HISS gives a slab cut parallel to the (001) plane of Ni2Al5 (thickness ≈ 10 Å, Ga substituted for the outermost Al) a calculated band gap of 0.00 eV. HSE06 gives a (11-20) slab of Mg2Cd3Se3Te2 (R3m) (4.4 Å thick film) a calculated band gap of 3.11 eV. LDA predicts that a (10-11) slab of Ta4Mo (R-3m) (11.5 Å thick film) has a calculated band gap of 0.00 eV. HSE06 gives Rb2TeBr4I2 (I4/m) a calculated band gap of 2.46 eV. HSE06 predicts that the (110) surface of WFePt2 (P4/mmm) (5.8 Å film) has a calculated band gap of 0.00 eV. HSE06 predicts that a (010) slab of NiGeP3 (Cc) (15.8 Å thick film) has a calculated band gap of 0.00 eV. Experimentally, Hf3S5Se (alloy, P-3m1) has a band gap of 1.73 eV (300 K, optical absorption edge). r²SCAN+rVV10 predicts that Hf3S5Se (Cm) has a calculated band gap of 1.24 eV. PBEsol+DMFT gives Ti2Pt3 (Fmmm) a calculated band gap of 0.00 eV. PBEsol gives the (100) surface of Fr2MgF4 (I4/mmm) (4.2 Å film) a calculated band gap of 5.02 eV. HSE06 predicts that a (010) slab of Sr2CaIn2As4 (C2/m) (8.5 Å thick film) has a calculated band gap of 0.34 eV. HSE06 gives a (100) slab of stannite Cu2CdSiTe4 (9.1 Å thick film) (remark: doubtful: the cells may differ in a second way, such as a distortion that only some of them made, so their differences needn't come from the stated change) a calculated band gap of 0.96 eV. HSE06 gives a (110) slab of Ta8Ir (I4/mmm) (13.7 Å thick film) a calculated band gap of 0.00 eV. r²SCAN gives a (10-10) slab of BeZn2STe2 (P63mc) (3.5 Å thick film) a calculated band gap of 2.46 eV. r²SCAN predicts that a (100) slab of Ni5Ga2Sb (I4/mmm) (9.3 Å thick film) has a calculated band gap of 0.00 eV. HSE06 gives a (110) slab of Sc5AuAl4 (P4/mmm) (4.8 Å thick film) a calculated band gap of 0.00 eV. r²SCAN+D3(BJ)-ATM+SOC predicts that a (100) slab of TaNbWSi6 (Fmm2) (9.2 Å thick film) has a calculated band gap of 0.00 eV. In the lab, bulk Bi0.5Y0.5VO4 (alloy, I41/amd) shows a band gap of 2.7 eV (diffuse reflectance onset). HSE06 predicts that a (100) slab of YBiV2O8 (I-4m2) (7.2 Å thick film) has a calculated band gap of 4.59 eV. HISS gives a (100) film of Co2Ge (about 7 Å thick) a calculated band gap of 0.00 eV. PBEsol predicts that the (010) surface of Y2CrMoCSi2 (Cm) (3.7 Å film) has a calculated band gap of 0.00 eV. HSE06 predicts that Y2Sc2CSn2 (I4/mmm) has a calculated band gap of 0.00 eV. HSE06 gives a (111) film of Nb (about 11 Å thick, with Ti for the outermost Nb) a calculated band gap of 0.00 eV. HISS+SOC predicts that a slab cut parallel to the (100) plane of BaPdSn3 (thickness ≈ 10 Å, Ni substituted for the outermost Pd) has a calculated band gap of 0.00 eV. Measurements on HfS2 (1T, CdI2-type, P-3m1) find a band gap of 1.99 eV (300 K, optical absorption). TPSSh gives hafnium(IV) sulfide (R-3m) a calculated band gap of 1.69 eV. vdW-DF-C09 gives a (101) slab of cobalt distannide (I4/mcm) (6.1 Å thick film) a calculated band gap of 0.00 eV.